HfMgO$_{6}$ScY (No. 146), under biaxial strain of -1.2% in the (0001) plane by DFT (r2SCAN) => a-axis lattice constant 5.373 Å, c-axis length 14.36 Å, density 6.004 g cm⁻³, mean nearest-neighbour (NN) spacing 2.055 Å, min. Hf–1NN distance 2.029 Å, longest Hf bond length in the first coordination shell 2.151 Å
χ-Co$_{3}$W, uniaxial strain ε = -1% along [0001] by DFT (r2SCAN) => a-axis lattice constant 5.062 Å, c-axis length 4.068 Å, density 13.27 g cm⁻³, mean nearest-neighbour (NN) spacing 2.483 Å, min. W–1NN distance 2.526 Å, longest W bond length in the first coordination shell 2.531 Å [observed: unstrained Co3W (P63/mmc): a = 5.12, c = 4.116 Å (quoted from experiment)]
B1 AsIn by DFT (r2SCAN) => a-axis lattice constant 5.685 Å, density 6.859 g cm⁻³, mean nearest-neighbour (NN) spacing 2.843 Å, average distance from As to its 6 nearest neighbors 2.843 Å [observed: AsIn (F-43m): density = 5.68 g/cm³ (300 K)]
AlAs$_{4}$In$_{4}$P (No. 44), P = 3 GPa by hybrid DFT (HSE06) => a-axis lattice constant 4.165 Å, unit cell dimension b 4.165 Å, c-axis length 29.49 Å, density 5.302 g cm⁻³, mean nearest-neighbour (NN) spacing 2.532 Å, min. In–1NN distance 2.531 Å
BCuO$_{2}$ (No. 122) by DFT (r2SCAN) => a-axis lattice constant 4.326 Å, c-axis length 6.856 Å, density 5.506 g cm⁻³, mean nearest-neighbour (NN) spacing 1.646 Å
BaN$_{6}$ (No. 70) by DFT (r2SCAN) => a-axis lattice constant 6.359 Å, unit cell dimension b 12.17 Å, c-axis length 12.47 Å, density 3.047 g cm⁻³, mean nearest-neighbour (NN) spacing 1.412 Å, average distance from Ba to its 8 nearest neighbors 2.864 Å [observed: BaN6 (P21/m): density = 3.22 g/cm³]
S$_{3}$Sb$_{2}$ (No. 166) by HSE06+D3 => a-axis lattice constant 3.868 Å, c-axis length 28.20 Å, density 4.630 g cm⁻³, mean nearest-neighbour (NN) spacing 2.688 Å [observed: S3Sb2 (black, Pnma): density = 4.64 g/cm³ (298 K)]
HfO$_{3}$Sn (No. 160), under biaxial strain of -3% in the (0001) plane by DFT (r2SCAN) => a-axis lattice constant 5.692 Å, c-axis length 7.453 Å, density 8.223 g cm⁻³, mean nearest-neighbour (NN) spacing 2.038 Å, min. Sn–1NN distance 2.217 Å, longest Sn bond length in the first coordination shell 2.217 Å